| Crystal | Space group | Case | Functional | Calculated energy gap [eV] | measured |
|---|---|---|---|---|---|
| W3CrB4 | Imm2 | +1.5% uniaxial strain along [100] | LAK | 0.00 | - |
| Ba2SiO4 | P2_1/m | - | hybrid DFT (HSE06) | 6.02 | - |
| ordered Sn0.5Si0.5O2 | Cc | - | GLLB-SC | 6.09 | - |
| C7H5NO5 | P-1 | -1.5% biaxial strain parallel to (001) | r2SCANh | 3.39 | - |
| RbCdSbCl6 | P312 | +2.4% biaxial strain in the (0001) plane | DFT (LDA) | 3.22 | - |
| In2O2ClBr | Pmm2 | on the lattice of Tl2O2ClBr | DD-PBE0 | 4.15 | - |
| Ni4Cu5Sn3 | P3m1 | +0.5% biaxial strain parallel to (11-20) | DFT (PBEsol) | 0.00 | - |
| TiS3 | P2_1/m | shear strain of +5.4% between the [100] and [010] directions | LC-ωPBE | 5.63 | unstrained TiS3 (P21/m): optical gap 1.0 eV (rounded literature value) |
| HfSn3S7Te | P3m1 | - | hybrid DFT (HSE06) | 0.00 | - |
| Rb2TeBr2Cl2I2 | C2/m | -1.5% uniaxial strain along [010] | GW (G₀W₀@PBEsol) | 3.30 | - |
| WTiS2Se2 | P-6m2 | -1.2% biaxial strain parallel to (0001) | r2SCAN+D3(BJ) | 0.00 | - |
| KGaGeO4 | I-4 | - | DFT (r2SCAN) | 4.18 | - |